Computed values

* beta-thallium(I) tellurite: r2SCAN+rVV10 mean atomic volume 19.8 Å^3/atom; vs lab value: Tl2TeO3 (Pban): volume = 20.07 Å³/atom (diffraction)